First-principles data

formula  space group  system  experimental value  functional  atomic volume [Å^3/atom]
Al₃B₅As₈  Pm  external pressure of 2 GPa  -  rev-vdW-DF2  16
Zr₂PdPtGeSi  Pmm2  -  -  PET-OMat-S (machine-learned potential)  19
CaMg₂Bi₂  P3̄m1  uniaxial [11̄00] strain of +0.5%  unstrained CaMg2Bi2 (P-3m1): volume = 29.76 Å³/atom (diffraction)  PET-OMat-S (machine-learned potential)  31
Ga₃Te₄  Fd3̄m  -  -  PBE+D3  29